Simulation summary

trigonal SeTeV (P-3m1), P-3m1 site ordering, fraction of unlike pairs = 10%
functional: PBE+D3(BJ)
density: 6.557 g/cm³
mean distance to the nearest neighbour: 2.548 Å

tetragonal ordered Zn0.5Cd0.5PbO2 (P4mm)
functional: r²SCAN+rVV10
density: 8.559 g/cm³
mean distance to the nearest neighbour: 2.179 Å
lattice constant a: 3.993 Å
lattice constant c: 7.984 Å
mean distance from the Zn site to its 4 nearest neighbours: 2.037 Å

cubic Co3NiSi8 (Pm-3m), [001] axis strained uniaxially by +2.4%
functional: DFT-PBE
density: 4.878 g/cm³
mean distance to the nearest neighbour: 2.330 Å
shortest distance from Co to its first shell of neighbours: 2.327 Å
longest distance from Co to its first shell of neighbours: 2.331 Å
mean transverse strain: -0.947 %

cubic nickel disilicide (Fm-3m)
functional: DFT-PBEsol
density: 4.877 g/cm³
mean distance to the nearest neighbour: 2.333 Å
lattice constant a: 5.388 Å
mean distance from the Ni site to its 8 nearest neighbours: 2.333 Å
experiment: density 4.8 g/cm³ (cubic, calculated from X-ray lattice constants), a = 5.406 Å (cubic Fm-3m, diffraction)

cubic AuSn2 (Fm-3m)
functional: DFT-PBEsol
density: 9.687 g/cm³
mean distance to the nearest neighbour: 2.892 Å
lattice constant a: 6.678 Å
mean distance from the Sn site to its 4 nearest neighbours: 2.892 Å
experiment: AuSn2 (ε, orthorhombic, Pbca): density 10.07 g/cm³

tetragonal Au3BrCl2 (I4/mmm)
functional: DFT-PBEsol
density: 9.637 g/cm³
lattice constant a: 4.057 Å
mean distance from the Au site to its 6 nearest neighbours: 2.775 Å

trigonal ordered TiSSe0.5Te0.5 (P3m1)
functional: PBE+D3(BJ)
density: 4.919 g/cm³
mean distance to the nearest neighbour: 2.513 Å
lattice constant a: 3.413 Å
lattice constant c: 24.52 Å
mean distance from the Ti site to its 6 nearest neighbours: 2.550 Å

orthorhombic Ag5HfSn2 (Pmm2)
functional: DFT-r2SCAN
density: 10.19 g/cm³
mean distance to the nearest neighbour: 2.914 Å
lattice constant a: 4.707 Å
lattice constant b: 5.891 Å
lattice constant c: 5.612 Å
mean distance from the Hf site to its 12 nearest neighbours: 3.048 Å